Computed values

crystal & space group & case & functional & remark & result & expt. \\
\hline
half-Heusler LiAuSb & - & - & r²SCAN & - & magnetic moment per atom 0.00 μB per atom & - \\
thorium dichloride & R-3m & - & r²SCAN & - & lowest of the three principal plasma energies 0.40 eV; solar-weighted absorptance of a planar surface 50 %; −ε$_1$/ε$_2$ at 633 nm 1.09; optical reflectivity at a wavelength of 633 nm 61 %; visible light transmittance of a film 10 nm thick 84 % & - \\
bismuth pentafluoride & I4/m & - & r2SCAN+rVV10 & - & magnetic moment per atom 0.00 μB per atom & - \\
CaCu$_2$Te$_2$ & P-3m1 & - & r2SCAN+rVV10 & - & formation energy per atom -0.72 eV/atom & - \\
hcp MoH & - & - & r²SCAN & - & cell volume per atom 8.7 Å³ per atom & - \\
Li$_3$H$_2$ & R-3m & - & r²SCAN & - & transparency bandwidth above the lowest plasmon energy 0.69 eV; width of the spectral range with hyperbolic behavior 1.01 eV; CIE 1976 a,b chroma 46; CIELAB L* 49; a* (+ red, − green) 43; colour coordinate b* 18 & - \\
Li2CuCoO4 & R-3m & - & r2SCAN+U & - & cell volume per atom 8.2 Å³ per atom & - \\
KICl4 & P4/mcc & - & HSE & - & theoretical E$_g$ (direct) 3.18 eV & - \\
TeS & P3$_2$21 & - & r²SCAN & - & m$_h$* along the heaviest direction 0.99 m_e; splitting between the top two valence bands at the VBM 0.87 eV; minimum energy separation to the next conduction band for states near the CBM 0.46 eV; minimum energy spacing between the highest and second-highest valence bands near the band edge 0.46 eV; p-type Fermi surface complexity factor N$_v$*K* 4.8 & - \\
titanium triselenide & Cmcm & temperature: 600, doping: 21 & a constant relaxation time in r2SCAN with spin-orbit coupling & - & S (n-type, 10²¹ cm⁻³, 600 K, constant τ) -132 μV/K; CRTA Seebeck coefficient α at a p-type doping level of 10²¹ cm⁻³ and 600 K 81 μV/K & - \\
strontium plumbate & Cmcm & - & HSE & - & theoretical energy gap 2.19 eV & SrPbO3 (Pnma): band gap = 1.76 eV (optical) \\
LiBe2F5 & Ccc2 & - & r2SCAN+rVV10 & - & theoretical E$_g$ (direct) 8.72 eV & - \\
Cs$_2$PdC$_2$ & P-3m1 & - & HSE & - & theoretical E$_g$ (direct) 2.65 eV & - \\
Ho$_3$Mg$_2$Sb$_4$ & R-3m & - & r²SCAN & - & crystal density 6.84 g/cc; energy relative to the most stable decomposition products 27 meV atom⁻¹; electronic density of states at the Fermi level N(E$_F$) 0.19 per eV per atom & - \\
CaTaN$_2$ & P6$_3$/mmc & - & GGA-PBEsol & - & magnetic moment per atom 0.00 μB per atom & - \\
SrCo$_2$P$_2$ & I4/mmm & - & GGA-PBEsol & the magnetic order is undecided & maximum on-site magnetic moment 0.33 μ_B; saturation magnetisation μ_0M_s 0.10 T; absolute DOS spin polarization at E$_F$ 33 %; energy of the lowest non-ferromagnetic order relative to the ferromagnetic state 1 meV per magnetic atom & - \\